Simulation summary

HSE06 run on ScFe6Ga6 (space group No. 12), Si_Ga center (site 2 of 3), substitution level 1/12 finished: near-Fermi-level density of states (DOS, window half-width ≈ 0.4 eV) = 0.353 states/eV per atom, spin polarisation of the electronic states near the Fermi level = -18.83 %, net spin magnetic moment per cell = 30.1 μB, largest local magnetic moment (spin contribution) = 2.871 μB
AM05+U run on MoW2O8 (space group No. 38), Nb_W center (7-fold site), substitution level 1/6 finished: near-Fermi-level density of states (DOS, window half-width ≈ 0.4 eV) = 0.243 states/eV per atom
BEEF-vdW run on AgCu2Ga2 (space group P4/mbm), Pt substituting for Cu, 1 in 12 finished: near-Fermi-level density of states (DOS, window half-width ≈ 0.4 eV) = 0.227 states/eV per atom
r2SCAN+D3(BJ) run on D022 titanium trialuminide finished: near-Fermi-level density of states (DOS, window half-width ≈ 0.4 eV) = 0.420 states/eV per atom
TM run on B1 scandium monosulfide finished: near-Fermi-level density of states (DOS, window half-width ≈ 0.4 eV) = 0.539 states/eV per atom
r2SCAN+D3(BJ) run on La2Cu3Ge (space group No. 69), neutral v_Ge center, cell size N_atoms = 36 finished: near-Fermi-level density of states (DOS, window half-width ≈ 0.4 eV) = 0.629 states/eV per atom
r2SCAN run on CaLaSe2 (space group No. 123) finished: near-Fermi-level density of states (DOS, window half-width ≈ 0.4 eV) = 0.359 states/eV per atom
r2SCAN+rVV10 run on MnFeCo2Ni4 (space group No. 115), Au_Ni center (next to 4 Co, 2 Fe, 2 Mn and 4 Ni), substitution level 1/16 finished: near-Fermi-level density of states (DOS, window half-width ≈ 0.4 eV) = 0.640 states/eV per atom, spin polarisation of the electronic states near the Fermi level = -50.45 %, net spin magnetic moment per cell = 49.79 μB, largest local magnetic moment (spin contribution) = 3.580 μB
r2SCAN+SOC run on Pt6NiZn2 (space group No. 69) finished: near-Fermi-level density of states (DOS, window half-width ≈ 0.4 eV) = 0.787 states/eV per atom
mBEEF run on Nb6IrSn (space group No. 200), Ga_Sn center, substitution level 1/4 finished: near-Fermi-level density of states (DOS, window half-width ≈ 0.4 eV) = 0.989 states/eV per atom
HSE06 run on D022 vanadium trialuminide, Re_V center, substitution level 1/9 finished: near-Fermi-level density of states (DOS, window half-width ≈ 0.4 eV) = 0.178 states/eV per atom
LDA run on NpAl3 (space group No. 221) (remark: not the ground state) finished: near-Fermi-level density of states (DOS, window half-width ≈ 0.4 eV) = 1.711 states/eV per atom, spin polarisation of the electronic states near the Fermi level = 64.76 %, largest local magnetic moment (spin contribution) = 3.200 μB; vs measured: ordered moment = 1.3 μB (polycrystal, for Np, neutron diffraction and 237Np Mössbauer spectroscopy)
PBEsol run on In3S4 (space group No. 141), Pb_In center (6-fold site), substitution level 1/12 finished: near-Fermi-level density of states (DOS, window half-width ≈ 0.4 eV) = 0.253 states/eV per atom
r2SCAN-L run on Ti2In5 (space group No. 127), Hg_In center (site 1 of 2), substitution level 1/20 finished: near-Fermi-level density of states (DOS, window half-width ≈ 0.4 eV) = 0.703 states/eV per atom
r2SCAN run on Ti6N (space group No. 12), Hf_Ti center, substitution level 1/24 finished: near-Fermi-level density of states (DOS, window half-width ≈ 0.4 eV) = 0.828 states/eV per atom
HSE06 run on Ru7B3 (space group No. 186), P_B center, dopant: P, 16.7% finished: near-Fermi-level density of states (DOS, window half-width ≈ 0.4 eV) = 0.660 states/eV per atom
HSE06 run on Sr2Cu4Ga3Sn (space group No. 115), neutral v_Cu center (site 1 of 3), cell size N_atoms = 30 finished: near-Fermi-level density of states (DOS, window half-width ≈ 0.4 eV) = 0.361 states/eV per atom
HSE06 run on Hf3Co (space group No. 63), Rh_Co center, dopant: Rh, 16.7% finished: near-Fermi-level density of states (DOS, window half-width ≈ 0.4 eV) = 0.810 states/eV per atom
r2SCAN+SOC run on Nb5W2Mo5 (space group No. 12) finished: near-Fermi-level density of states (DOS, window half-width ≈ 0.4 eV) = 0.584 states/eV per atom
HSE06 run on Pd2In3 (space group No. 164), Co_Pd center, substitution level 1/12 finished: near-Fermi-level density of states (DOS, window half-width ≈ 0.4 eV) = 0.259 states/eV per atom
OFR2 run on Yb3PbO (space group Pm-3m) finished: near-Fermi-level density of states (DOS, window half-width ≈ 0.4 eV) = 0.042 states/eV per atom
LDA run on Hf5ZrCo2 (space group No. 8) finished: near-Fermi-level density of states (DOS, window half-width ≈ 0.4 eV) = 1.192 states/eV per atom
r2SCAN-L run on HfIn2 (space group No. 123), neutral C_i center, cell size N_atoms = 24 finished: near-Fermi-level density of states (DOS, window half-width ≈ 0.4 eV) = 0.598 states/eV per atom
TASK run on Y2Ni4CuP3 (space group No. 115), neutral Y_Cu center, cell size N_atoms = 40 finished: near-Fermi-level density of states (DOS, window half-width ≈ 0.4 eV) = 0.451 states/eV per atom